compound; symmetry; experiment; method; result
RbInSe2; P41212; -; r2SCAN+rVV10; "density 4.45 g/cm3; atomisation energy per atom 3.26 eV atom⁻¹"
zirconium beryllium boride ZrBeB; #194; -; GGA-PBEsol; 300 K nanowire resistivity for a square cross section 8 nm on a side 24.7 μΩ·cm
calcium titanium nitride CaTiN₂; #194; -; r2SCAN+rVV10; "mh* along the heaviest direction 1.90 m_0; splitting between the top two valence bands at the VBM 0.01 eV; smallest splitting between the lowest and next conduction bands near the conduction band minimum 1.09 eV; closest approach in energy of the top valence band to the next lower band around the VBM 0.00 eV; limited conduction-band density-of-states mass 0.96 m_0"
NaHgSbSe₃; #198; -; r2SCAN+rVV10; formation enthalpy -0.5 eV atom⁻¹
Ca-Cu-Al compound CaCu₄Al; #65; -; r²SCAN; "solar absorptance of a flat surface 23 %; negative of the ratio of the real to the imaginary part of the permittivity at 633 nm 1.92; optical reflectivity at a wavelength of 633 nm 80 %; visible light transmittance of a film 10 nm thick 46 %; absolute reflectance anisotropy between polarizations at 633 nm 6 points; ⟨ε2^inter⟩ (λ = 800–2500 nm) 24.2"
LuSF; #166; volume 18.72 Å³/atom (diffraction); r²SCAN; mean atomic volume 18 Å^3/atom
C₂ON₂; #63; -; an optimally tuned hybrid; theoretical VBM–CBM gap 4.2 eV
Sc-Mg-In compound Sc₃Mg₂In; #164; -; r²SCAN; "density 3.65 g/cm3; E_compound − E_competing phases 7 meV per atom; atomisation energy per atom 3.23 eV atom⁻¹; electronic density of states at the Fermi level N(EF) 0.88 per eV per atom"